Calculated properties

orthorhombic intermetallic CaLaIn₄ (Imm2), uniaxial strain ∥ [100]: -3% / r2SCAN+D3(BJ)-ATM / V/N: 27.2 Å³ per atom
monoclinic CdGa₂Te₂Se₂ (C2) / HSE12 / calculated minimum direct energy gap: 2.158 eV
InGa3Te2Se2 (R3m), -1% biaxial strain in the (0001) plane / PET-OMat-S+D3(BJ) (machine-learned potential) / E_strained − E_unstrained: 1.418 meV/atom / mean in-plane stress σ∥ (positive = tensile): -0.861 GPa
rhombohedral lead cadmium telluride (PbCd₅Te₆) (R3) / DFT-PBEsol / V/N: 35.9 Å³ per atom
monoclinic BaMgPO₄F (C2/c) / DFT-HSE06 / calculated minimum direct energy gap: 7.116 eV / modulus of rigidity (Hill average): 32.93 GPa / Young's modulus E in the Hill approximation: 87.59 GPa / Poisson's ratio (Hill): 0.330 / isotropic aggregate VP: 5.514 km/s / S-wave velocity of the polycrystalline material: 2.779 km/s
orthorhombic intermetallic HfCoCuAl (Pmm2), in the unit cell of TiCoCuAl / PBEsol+DMFT / maximum PM-phase persistent d-shell moment: 0.147 Bohr magnetons / highest instantaneous on-site magnetic moment of the d electrons: 1.397 Bohr magnetons
tetragonal intermetallic SrCoGa (P4/nmm) / DFT-PBEsol (remark: without LO-TO splitting) / highest Γ-point phonon frequency: 261 cm^-1
In5AlP4Sb2 (P3m1), +0.75% uniaxial strain along [1-100] / SevenNet-l3i5 (machine-learned potential) / E_strained − E_unstrained: 0.306 meV/atom / σ (uniaxial, tension positive): 0.461 GPa
B19 TiPd, [001], [100] shear strain component = +2.25% / DFT-PBEsol / electronic density of states near the Fermi level (within about 0.2 eV): 1.174 states/eV per atom / average Fermi velocity: 2.964 10⁵ m/s / E_strained − E_unstrained: 0.792 meV/atom / shear stress: 0.832 GPa
monoclinic RbKLaYO₄ (P2/m) / DFT-PBEsol / directionally averaged hole effective mass (harmonic mean): 1.166 m₀ / modulus of rigidity (Hill average): 43.97 GPa / Young's modulus E in the Hill approximation: 111.2 GPa / maximum zone-centre vibrational frequency of the computational cell: 477.0 cm^-1 / alloy formation enthalpy from the P2/m parent compounds K₂LaYO₄ and Rb₂LaYO₄: 0.140 meV/atom / Poisson's ratio (Hill): 0.264
TiVSi2 (Pmc21) / DFT-PBEsol (remark: without LO-TO splitting) / highest Γ-point phonon frequency: 488 cm^-1
cubic intermetallic Ag₇Sn (Fm3̄m), +1.5% equibiaxial strain in (111) / DFT-PBEsol (remark: without LO-TO splitting) / highest Γ-point phonon frequency: 171 cm^-1
cubic intermetallic MgHfCoGa (F4̄3m) / SevenNet-l3i5 (machine-learned potential) (remark: without LO-TO splitting) / highest Γ-point phonon frequency: 255 cm^-1
hexagonal intermetallic FeCo₄Mn (P6/mmm), uniaxial strain ∥ [0001]: -1.2% / PBEsol+SOC (remark: doubtful) / electronic density of states near the Fermi level (within about 0.2 eV): 1.530 states/eV per atom / highest spin moment of any atom: 2.149 Bohr magnetons / maximum absolute local orbital moment: 0.047 Bohr magnetons
monoclinic In₃YSb₂Se₆ (Cm) / DFT-PBEsol / calculated minimum direct energy gap: 0.623 eV
KRbCu2ZrTe4 (P2) / DFT-HSE06 / V/N: 32.1 Å³ per atom
rhombohedral Ga₂Al₅As₂Sb₅ (R3m) / PET-OMat-S (machine-learned potential) / V/N: 28.2 Å³ per atom
MnP-type nickel monosilicide (Pnma), uniaxial strain ∥ [010]: +0.75% / DFT-r2SCAN / a-axis lattice constant: 5.076 Å / b lattice parameter: 3.391 Å / lattice constant c: 5.537 Å / crystal density: 6.047 g/cm^3 / mean nearest-neighbor separation: 2.263 Å / shortest Ni–neighbor distance in the first coordination shell: 2.263 Å [measured: NiSi (Pnma): a = 5.175, b = 3.332, c = 5.609 Å (diffraction, on the paper's own axes); unstrained NiSi (Pnma): density = 5.927 g/cm³ (X-ray)]
orthorhombic nickel silicide (Ni₅Si) (Cmmm) / MACE-MPA-0 (machine-learned potential) / V/N: 10.8 Å³ per atom
Ta2Ni2Sn (Cmmm), on the lattice of Zr2Ni2Sn / DFT-r2SCAN / mean nearest-neighbor separation: 2.530 Å / avg. NN distance at the Ta site (6 neighbors): 2.652 Å
tetragonal AgAlSiSe₄ (I4̄), uniaxial strain ∥ [001]: +1% / DFT-r2SCAN / static k value: 8.5
cubic strontium scandium ruthenium oxide (Sr₂ScRuO₆) (Fm3̄m), in the unit cell of Ba₂ScRuO₆ / DFT-PBEsol / lowest zone-center optical phonon frequency (negative if imaginary): -111.6 cm^-1
orthorhombic sodium silver iodide (Na₄AgI₅) (Immm) / DFT-HSE06 / lowest zone-center optical phonon frequency (negative if imaginary): -26.44 cm^-1
tetragonal intermetallic Ta₄WCr (P4/mmm) / SevenNet-l3i5 (machine-learned potential) / V/N: 16.7 Å³ per atom